| crystal | space group | case | method | result | measured |
|---|---|---|---|---|---|
| BaSr2Sb2 | P-3m1, #164 | - | PBEsol | computed smallest direct gap 0.879 eV | - |
| H4GeNCl3 | R3, #146 | under 2 GPa | r2SCAN+D3(BJ) | computed smallest direct gap 1.512 eV | - |
| PbGe8Si3 | P3m1, #156 | - | HISS | computed smallest direct gap 0.208 eV | - |
| Na2CaSnSTe3 | Cm, #8 | - | HSE06 | computed smallest direct gap 2.001 eV | - |
| Cu2ZnSnS4 | I-4, #82 | biaxially strained by +2.4% in the (001) plane, cell otherwise fixed | revPBE0 | computed smallest direct gap 1.869 eV | - |
| GaN | - | sheared by +1.5% between the [0001] and [1-100] axes | HSE06 | computed smallest direct gap 3.163 eV | unstrained GaN (2H, P63mc): band gap = 3.4 eV |
| SnSi2 | I-4m2, #119 | +1% (001) biaxial strain | GLLB-SC | computed smallest direct gap 0.602 eV | - |
| BaAu2GeTe4 | I222 | - | M11 | computed smallest direct gap 4.417 eV | - |
| K2ZnS2 | Ibam, #72 | - | DD-RSH-CAM | computed smallest direct gap 4.882 eV | optical gap = 3.9 eV (powder, diffuse reflectance) |
| HfSn2S3Se3 | R3 | on the lattice of TiSn2S3Se3 | OFR2 | computed smallest direct gap 0.965 eV | - |
| Ba2ZrPbO6 | Fm-3m, #225 | - | MS0 | computed smallest direct gap 2.571 eV | - |
| In4Al2PAs5 | P3m1, #156 | - | HSE06 | computed smallest direct gap 1.055 eV; harmonic mean of the directional hole effective masses 0.184 m_0 | - |